Calculated properties

Q: What does HSE12 give for Cd<sub>2</sub>HgTe<sub>3</sub>(1 0 0) surface (Imm2, #44) (9.2 Å thin film)?
A: The electron affinity (EA) is 3.68 eV.

Task: estimate the DFT-PBEsol result for Sc2Te3 (Fddd).
Answer: mean atomic volume 28.4 Å³/atom
In the lab, Sc2Te3 (Fddd) shows a volume of 29.41 Å³/atom (298 K, diffraction).